| Crystal | Symmetry | System | experiment | Functional | Remark | V/N [Å3/atom] |
|---|---|---|---|---|---|---|
| RhMn | #166 | - | RhMn (Pm-3m): volume = 14.20 Å³/atom (diffraction) | PBEsol | not the ground state; doubtful | 12.0 |
| In2SbBi | I-42d | - | - | PET-MAD-S 1.6+D3(BJ) (machine-learned potential) | - | 36.0 |
| Ta$_2$Nb$_7$ | #12 | +1% biaxial strain parallel to (100) | - | r2SCAN | - | 18.1 |
| Pb$_2$BeS$_3$ | #71 | - | - | PBEsol | - | 20.8 |